Computed values

Crystal; Symmetry; System; Method; Remark; Calculated band-gap energy [eV]; expt.
monoclinic TeCl₃; #8; -; HSE06+D3; -; 3.64; -
Zn2Ge2P2SbAs; P1; +0.8% biaxial strain in the (001) plane; LDA; -; 0.23; -
BaPtCu; P-6m2; -; HSE06; -; 0.00; -
orthorhombic Zn₄CdSe₄Te; #44; at p = 0.5 GPa; HSE06; -; 1.59; -
tetragonal CdSe; #136; sheared by +2.4% between the [110] and [001] axes; HSE12; -; 1.93; unstrained CdSe (wurtzite, P63mc): band gap = 1.75 eV (300 K)
trigonal MgLiNaTe₂; #156; -; HSE06; -; 2.74; -
orthorhombic Ag₃Mg; #47; -; HSE06; -; 0.00; -
rhombohedral Ni₂LaSi; #166; -; HISS; -; 0.00; -
monoclinic Ba₂N₂Te; #12; -; HISS; doubtful; 0.24; -
rhombohedral ZnBe₃S₂Se₂; #160; under biaxial strain of -3% in the (0001) plane; B1WC; -; 2.21; -
tetragonal ordered CdSe₀.₅S₀.₅; #115; -; LDA (VWN); -; 0.49; -
rhombohedral Hf₃N₄; #166; -; GW (G0W0 from HSE06); -; 1.81; Hf3N4 (cubic (c-Hf3N4), I-43d): band gap = 1.8 eV
orthorhombic Ga₂ZnO₄; #63; -; r²SCAN+D3(BJ)-ATM; -; 2.63; -
orthorhombic ordered PbSe₀.₅Te₀.₅; #25; +2.4% uniaxial deformation along [010], cell otherwise fixed; HSE06; -; 0.86; unstrained PbSe0.5Te0.5 (alloy, Fm-3m): band gap = 0.3 eV (300 K, optical gap)
BeMg3S4; I-42m; -; GW (G0W0 from r²SCAN); -; 5.17; -
tetragonal Mg₃BN₃; #123; under biaxial strain of -3% in the (001) plane; N12-SX; -; 1.76; -
rhombohedral ZrS₂; #166; -; HSE06+D3(BJ); -; 1.60; ZrS2 (P-3m1): band gap = 1.82 eV
Ge5Si3C2; R3m; -; BEEF-vdW; -; 0.00; -
monoclinic BiVO₅; #15; under biaxial strain of +1.5% in the (001) plane; TASK; -; 1.41; -
tetragonal SnCaAg₂Se₄; #121; -; HISS; -; 2.04; -
hexagonal NiAgLa₂Sb₂; #187; -; HISS+SOC; -; 0.00; -
SnNb2O6; C2/c; -1.2% uniaxial strain along [100]; DD-RSH-CAM; -; 2.81; unstrained SnNb2O6 (C2/c): optical gap = 2.33 eV (roughly, with about 2.45 eV in most powders from a flux, at an unstated temperature, by diffuse reflectance)
cubic PdLu; #221; constrained to the ScPd lattice; r2SCAN; -; 0.00; -
half-Heusler ZnLiAs; -; at p = 1.5 GPa; HSE06; -; 1.65; ZnLiAs (F-43m) at ambient pressure: band gap = 1.51 eV (300 K, optical absorption edge)
rhombohedral LuCaS₂; #166; -; HSE06; -; 0.00; -
orthorhombic Na₂RbP; #59; constrained to the CsNa₂P lattice; r2SCAN; -; 0.45; -
rhombohedral CaSrNBr; #160; -; WC; -; 2.10; -
marcasite-type FeSe2; Pnnm; at 2 GPa; TPSSh; -; 1.37; FeSe2 (Pnnm) at ambient pressure: band gap = 0.9 eV
MgPbCdSnTe4; P2/m; -; HSE06; -; 0.00; -
orthorhombic SnPd₃; #59; -; optB88-vdW; -; 0.00; -
orthorhombic AuAg₅Hf₆; #35; -; N12; -; 0.00; -
tetragonal AgTiZr; #107; uniaxial [100] strain of +1%; HSE06; -; 0.00; -